Computed values

Cd4SnS5 (I4/mmm), at 2 GPa; MS0; calculated bandgap energy: 0.00 eV
Cs2TiCl6 (Fm-3m); DFT-HSE06; calculated bandgap energy: 3.63 eV; vs experiment: Cs2TiCl6 (Fm-3m): optical gap = 2.54 eV (film, optical absorption onset)
BaMnN$_3$ (Cmcm); DFT-PBEsol; mean atomic volume: 14.3 Å^3/atom
Fe3Zn (P4/mmm); DFT-PBEsol (remark: doubtful: it relaxed to a cell whose proportions differ from the given one's by over 8%; without LO-TO splitting); highest phonon wavenumber at q = 0 (without LO–TO splitting): 263 cm-1
ordered Sc$_{0.5}$Al$_{0.5}$N (P4/mmm), external pressure of 4.5 GPa; DFT-r2SCAN (remark: without LO-TO splitting); highest phonon wavenumber at q = 0 (without LO–TO splitting): 672 cm-1
CsScS$_2$ (R$\bar{3}$m); DFT-r2SCAN; formation energy per atom: -1.97 eV/atom
Zr$_5$Li (P4/mmm); MACE-MPA-0 (machine-learned potential); G$_H$: 22.03 GPa; Young's modulus (Voigt–Reuss–Hill average): 58.03 GPa; stiffness matrix element C11: 113.2 GPa; stiffness matrix element C12: 20.16 GPa; stiffness matrix element C13: 43.51 GPa; stiffness matrix element C33: 54.06 GPa
FeCo$_2$PtN (P4/mmm); DFT-PBEsol; formation energy per atom: -0.15 eV/atom
Mo$_2$RuAl (Immm); DFT-r2SCAN; formation energy per atom: -0.32 eV/atom
PtCuAl (P-3m1); SevenNet-0 (machine-learned potential); formation energy per atom: -0.66 eV/atom
As1 Cl6 Cs2 Na1 (Fm-3m); DFT-PBEsol; maximum zone-centre phonon frequency ω$_{max}$ of the modelled cell: 278.8 cm-1
CsLiOsO$_4$ (I$\bar{4}$); SCAN+rVV10 (remark: doubtful: it includes the strain energy of another functional's geometry); formation energy per atom: -1.48 eV/atom
HfTaZrSi$_6$ (P2), with the lattice vectors of HfTaVSi$_6$; DFT-r2SCAN; mean nearest-neighbour distance: 2.550 Å; mean Zr-site bond distance (CN = 10): 2.695 Å
RbNa$_2$As (Fm$\bar{3}$m); DFT-r2SCAN; formation energy per atom: -0.47 eV/atom
ordered Ga$_{0.25}$Al$_{0.75}$P$_{0.75}$Sb$_{0.25}$ (Pmm2); r2SCAN+D4 (remark: doubtful); harmonic mean of the directional hole effective masses: 0.368 m0
ordered In$_{0.5}$Al$_{0.25}$Ga$_{0.25}$Se (C2); MACE-MPA-0 (machine-learned potential); G$_H$: 8.31 GPa; Young's modulus (Voigt–Reuss–Hill average): 21.21 GPa; ν$_H$: 0.276; aggregate compressional wave velocity V$_P$: 2.387 km/s; transverse sound velocity v$_t$ of the polycrystalline aggregate: 1.329 km/s; Debye temperature from elastic constants: 144.6 K